Simulation summary

| Compound | Symmetry | Case | measured | Theory | Volume [Å³ per atom] |
|---|---|---|---|---|---|
| CuGa2AsS2 | I-4m2, #119 | - | - | PBEsol | 19.7 |
| BaB2GeO6 | R-3, #148 | uniaxially strained by -1.5% along [0001] | - | TM | 11.7 |
| PbB2ZrS6 | R-3 | - | - | r2SCAN | 22.2 |
| SrCu2Al3 | P6/mmm, #191 | - | - | optB88-vdW | 18.4 |
| SrMgZrPt2 | I-4m2, #119 | - | - | HSE06 | 22.7 |
| Ti3BC3 | P4/mmm, #123 | - | - | HSE06 | 9.8 |
| InGa2Al3P6 | P3m1, #156 | - | - | r2SCAN | 21.3 |
| SrMoO3 | C2/m, #12 | - | - | PBEsol | 12.3 |
| BaSi2 | P4332 | +2.4% biaxial strain in the (001) plane | unstrained BaSi2 (P-3m1): volume 25.20 Å³/atom (diffraction) | r2SCAN | 26.3 |
| Sc6Bi2SbS3 | C2/m, #12 | - | - | AM05 | 21.1 |
| Li2CdGeBr6 | R3, #146 | - | - | PET-OMat-S (machine-learned potential) | 27.0 |
| ordered Mo0.5W1.5Ta | P-3m1, #164 | - | - | PBEsol | 16.2 |
| BaIn2PbO6 | R-3, #148 | - | - | PBEsol | 17.4 |
| La2YRu3Si6 | C2/m, #12 | - | - | SG4 | 18.3 |
| MgGa2Te4 | R-3m, #166 | - | - | r2SCAN+D3(BJ) | 30.7 |
| HgBe7S5Se3 | P3m1, #156 | - | - | r2SCAN | 16.7 |